Calculated properties

compound & symmetry & system & functional & remark & net magnetization [μB per atom] & expt. \\
\hline
Fe₃Mn & P2/m, monoclinic & - & rev-vdW-DF2 & - & 1.79 & - \\
Sr₂HfNiO₆ & P4/mmm, tetragonal & -0.75% (110) biaxial strain & r2SCAN & - & 0.00 & - \\
Fe₂PtB₂ & P4/mbm, tetragonal & - & HISS & - & 1.16 & - \\
SrMoFeP₂ & I4̄m2, tetragonal & ferromagnetic alignment & PBEsol & - & 0.40 & - \\
CaMnTeSO8 & P3m1 & - & DD-r2SCANH & - & 0.42 & - \\
HfTi2VO8 & C222 & +1.6% biaxial strain in the (100) plane, other dimensions held & LDA & - & 0.08 & - \\
IrNi₇ & Fm3̄m, cubic & - & v2-sregTM & - & 0.64 & - \\
MnRhCoGe & F4̄3m, cubic & ε_[111] = +1%, uniaxial & AM05 & - & 1.25 & MnRhCoGe (LiMgPdSn-type (Y-type) cubic Heusler, F-43m): saturation moment per atom = 1.225 μB (5 K, vibrating sample magnetometry up to 50 kOe) \\
Fe2Cr3S8 & R3m & - & PBEsol & doubtful & 0.16 & - \\
PuSb (plutonium antimonide) & P4/mmm, tetragonal & - & OFR2 & - & 2.88 & PuSb (Fm-3m): net moment = 0.335 μB/atom (by magnetisation measurements) \\
CoNi₅ & P4/mmm, tetragonal & (001) biaxial strain, ε_∥ = +1.5%, ε_⊥ = 0 & r2SCAN-L & - & 0.82 & - \\
Co₂Pd₂Cu₃ & Imm2, orthorhombic & - & r2SCAN & - & 0.63 & - \\